First-principles data

According to PBE0, Zn₂Ca (Imma) has an elastic constant C33 of 68.6 GPa, an elastic constant C44 of 20.0 GPa and an elastic constant C66 of 19.3 GPa. According to optB86b-vdW, chalcopyrite ZnGeAs₂ has a formation energy of -0.14 eV per atom. In experiments on it, the formation enthalpy is -73.2 kJ/mol. According to HSE06, PbTlI₃ (Cmcm) has a calculated band gap of 2.82 eV. In the lab, PbTlI3 (Cmcm) shows a band gap of 2.3 eV (indirect). According to r2SCAN-L, 1T-TiS₂ (P-3m1) has a volume of 20.0 Å³ per atom. Measurements on it find a volume of 19.14 Å³/atom (diffraction). According to r2SCAN0, zinc-blende InP (r2SCAN+rVV10 optimized structure) has a calculated least direct gap of 2.27 eV. In experiments on InP (F-43m), the band gap is 1.35 eV (sphalerite, at Γ). At the PBEsol level, Li2MoO3(TeO3) (P21/c) shows a formation energy of -1.86 eV per atom. According to r2SCAN0, K2Mo3O10 (C2/c) (remark: of the electrons alone, at long wavelengths) has a refractive index of 1.71 and a birefringence of 0.0692. According to BEEF-vdW, Mn₂SrAs₂ (P-3m1) has a spin moment of Mn of 3.83 μB. As measured, it has an ordered moment of 3.6 μB (trigonal CaAl2Si2-type, for Mn, neutron diffraction). At the vdW-DF-cx level, Pb (Fm-3m) shows a longitudinal speed of sound of 2.38 km/s, a transverse speed of sound of 1.07 km/s and a Debye temperature of 113 K. Experimentally, it has a longitudinal speed of sound of 2160 m/s, or 2.16 km/s (rolled), a transverse speed of sound of 700 m/s, or 0.7 km/s (293 K) and a Debye temperature of 105 K (0 K, from elastic constants). According to r2SCAN+rVV10, Mn2O3 (Pbca) has a formation energy of -2.13 eV per atom. In the lab, it shows a formation enthalpy of -958 kJ/mol, or -1.99 eV/atom (orthorhombic). According to LAK, vysotskite (PdS) (P42/m) has a calculated least direct gap of 0.26 eV. As measured, PdS (P42/m) has a band gap of 1.6 eV. At the PBEsol level, RbFeMo2O8 (P-3m1) (remark: the highest of several in any direction) shows a LO phonon at Γ of 951 cm⁻¹. According to revTPSS, La10OSe14 (I41/acd) has a volume of 26.6 Å³ per atom. As measured, it has a volume of 26.70 Å³/atom (293 K, diffraction). At the LAK level, Ruddlesden–Popper Ti₂Sr₃O₇ (I4/mmm) shows a lattice constant a of 3.928 Å and a lattice constant c of 20.531 Å. Experimentally, it has a = 3.9 Å (Ruddlesden-Popper n=2). According to r2SCANh, cubic perovskite ZrBaO₃ (remark: of the electrons alone, at long wavelengths) has a refractive index of 2.07 and a birefringence of 0.000. According to BEEF-vdW, rhombohedral PbCs₄Br₆ has a lattice constant a of 14.227 Å and a lattice constant c of 17.731 Å. As measured, PbCs4Br6 (R-3c) has a = 13.73, c = 17.32 Å (diffraction). According to B3LYP, Ru2TiGe (Fm-3m) has a calculated least direct gap of 1.14 eV. At the HSEsol level, spinel MoAg₂O₄ (remark: the highest polar mode's) shows a TO phonon at Γ of 813 cm⁻¹. According to optB88-vdW, Co₂SiO₄ (Pnma) has a lattice constant a of 10.114 Å, a lattice constant b of 5.963 Å and a lattice constant c of 4.848 Å. Measurements on it find a = 10.302, b = 6.003, c = 4.782 Å (diffraction, on the paper's own axes). At the PBEsol level, pyrite-type OsS₂ shows a lattice constant a of 5.601 Å. As measured, it has a = 5.61 Å (pyrite). At the r2SCAN level, AgHf (P4/nmm) shows a formation energy of -0.12 eV per atom. At the r2SCAN level, α-AlCe₃ shows a spin moment of Ce of 0.79 μB. According to MS2, chalcopyrite FeAgSe₂ (I-42d) has a formation energy of -0.11 eV per atom. According to B3LYP, ZnHo₂BaO₅ (Pnma) (remark: 4f levels left out) has a calculated least direct gap of 5.08 eV.